Computed values

formula, space group, case, experiment, theory, remark, result
chalcopyrite zinc tin nitride, -, at 5 GPa, -, r2SCAN+D3(BJ)-ATM, -, cell volume per atom 13.0 Å³ per atom
Ti₂CuPd₅, I4/mmm, -, -, PET-OMat-S (machine-learned potential), -, cell volume per atom 14.9 Å³ per atom
Pt₄CuAgGa₂, Cmmm, -, -, PET-OMat-S (machine-learned potential), -, cell volume per atom 15.1 Å³ per atom
ZrPdAl, P6₃/mmc, -, -, EAM (force field), -, wavenumber of the lowest-lying optical phonon at the Brillouin zone centre (negative if imaginary) -69.09 cm⁻¹
BaMg₂AgAu, I4mm, -, -, SOGGA, -, cell volume per atom 24.7 Å³ per atom
CdLa₂N₂, I4/mmm, -, -, GGA-PBEsol, -, DOS near E_F (about ±0.2 eV) 0.284 states/eV per atom; arithmetic mean of the Voigt and Reuss shear moduli 58.39 GPa; Young's modulus E in the Hill approximation 145.9 GPa; single-crystal elastic constant C11 174.5 GPa; single-crystal elastic constant C12 79.25 GPa; single-crystal elastic constant C13 61.81 GPa
DyIrSi₃, I4mm, uniaxial strain ε = +1% along [100], -, PBEsol+U, -, net spin moment 1.00 μB/atom
TaMnIr2, P4/mmm, -, -, r2SCAN meta-GGA, doubtful: it relaxed to a cell whose proportions differ from the given one's by over 8%, DOS near E_F (about ±0.4 eV) 0.578 states/eV per atom; electron spin polarization in an energy window around E_F -19.57 %; largest single-site spin moment (m_max) 3.681 μB
K2HfF4BrCl, Cm, -, -, PET-MAD-S 1.6 (machine-learned potential), -, arithmetic mean of the Voigt and Reuss shear moduli 12.13 GPa; Young's modulus E in the Hill approximation 30.45 GPa; highest phonon frequency at q = 0 for the cell used in the calculation 565.9 cm⁻¹; Poisson's ratio (Hill) 0.255; polycrystalline P-wave velocity 3.090 km s⁻¹; polycrystalline transverse sound velocity 1.772 km s⁻¹
B₄P₂AsSb, R3m, at 12 GPa, -, OFR2, -, cell volume per atom 12.8 Å³ per atom
ScSbO₄, Cmmm, -, -, r2SCAN meta-GGA, -, crystal density 5.383 g cm⁻³; average nearest-neighbor distance 1.995 angstrom; a-axis lattice constant 6.598 angstrom; lattice parameter b 6.879 angstrom; c-axis lattice parameter 3.136 angstrom; average distance from the Sb site to its 6 nearest neighbors 2.001 angstrom
bismuth tungsten oxide, Aea2, "-2.25% [010] uniaxial strain, lateral dimensions fixed", -, GGA-PBEsol, -, strain-induced change in total energy 2.339 meV per atom; uniaxial stress (tension positive) -2.443 GPa
In3Al3P2Sb4, P3m1, at 1.5 GPa, -, r2SCAN meta-GGA, -, wavenumber of the lowest-lying optical phonon at the Brillouin zone centre (negative if imaginary) 28.39 cm⁻¹
SrCu₂Sn, R3̄m, -, -, MACE-MPA-0 (machine-learned potential), without LO-TO splitting, highest phonon wavenumber at q = 0 (without LO–TO splitting) 189 cm⁻¹
YMn₂Ga₂C, P4/mmm, -, -, MACE-MPA-0 (machine-learned potential), -, single-crystal elastic constant C44 80.94 GPa; Poisson's ratio (Hill) 0.232; polycrystalline P-wave velocity 5.773 km s⁻¹; polycrystalline transverse sound velocity 3.409 km s⁻¹; Debye temperature derived from elastic moduli 462.5 K
Ag₂BiGaS₄, I4̄, -, -, MACE-MPA-0 (machine-learned potential), -, formation enthalpy -0.33 eV/atom
SnCdS₂, P3m1, in the SnHgS₂ lattice, -, HSE06 hybrid DFT, doubtful: it relaxed to a cell whose proportions differ from the given one's by over 8%, DOS near E_F (about ±0.2 eV) 0.211 states/eV per atom; average Fermi velocity 3.451 10⁵ m/s
SnTaNbS4O2, Cm, -, -, GGA-PBEsol, -, DOS near E_F (about ±0.4 eV) 0.276 states/eV per atom
PdNi₂In, P4/mmm, -, -, HSE06 hybrid DFT, doubtful: it relaxed to a cell whose proportions differ from the given one's by over 8%, wavenumber of the lowest-lying optical phonon at the Brillouin zone centre (negative if imaginary) 106.6 cm⁻¹
Be2HgZnS4, Cm, -, -, r2SCAN meta-GGA, -, wavenumber of the lowest-lying optical phonon at the Brillouin zone centre (negative if imaginary) 37.36 cm⁻¹
YRhH₆, R3̄m, -, -, DFT-LDA, -, effective mass of electrons 0.49 m_e
PbP, P3̄m1, -, -, HSE12, -, theoretical band-gap energy 0.00 eV
CdZn2Te3, Cmc21, -, -, PET-MAD-S 1.6 (machine-learned potential), -, bulk modulus K 43 GPa
bismuth thioiodide, P2₁/m, in the BiSBr lattice, "BiSI (orthorhombic paraelectric, Pnma): highest zone-centre phonon = 285 cm⁻¹ (film, Raman)", MACE-MPA-0+D3(BJ) (machine-learned potential), without LO-TO splitting, highest phonon wavenumber at q = 0 (without LO–TO splitting) 266 cm⁻¹
Li₂CuP, F4̄3m, -, -, TASK, -, theoretical band-gap energy 2.12 eV
InGeSb, P3m1, -, -, vdW-DF3-opt1, -, DOS near E_F (about ±0.4 eV) 0.366 states/eV per atom
ZrV₅Sn₂, P4̄m2, -, -, GGA-PBEsol, without LO-TO splitting, highest phonon wavenumber at q = 0 (without LO–TO splitting) 280 cm⁻¹
PtAl₄Si, P4/mmm, -, -, GGA-PBEsol, -, wavenumber of the lowest-lying optical phonon at the Brillouin zone centre (negative if imaginary) 141.6 cm⁻¹; basal-plane ρ_e-ph at room temperature 18.19 uOhm cm; 300 K lattice-scattering resistivity along c 20.45 uOhm cm; λ_e-ph 0.388; mean free path l_e of conduction electrons at room temperature 11.18 nm
CdRhNiPb, F4̄3m, -, -, r2SCAN-L, -, formation enthalpy 0.08 eV/atom
seleninyl difluoride, P1, at 2 GPa, SeOF2 (Pca21) at ambient pressure: volume = 16.44 Å³/atom (diffraction), DFT-LDA, -, cell volume per atom 12.8 Å³ per atom
NbRuIrMo, Pmmm, -, -, HSE06 hybrid DFT, doubtful: it includes the strain energy of another functional's geometry, formation enthalpy -0.29 eV/atom
HfSn₃O₈, Pmmm, -, -, GGA-PBEsol, -, cell volume per atom 12.3 Å³ per atom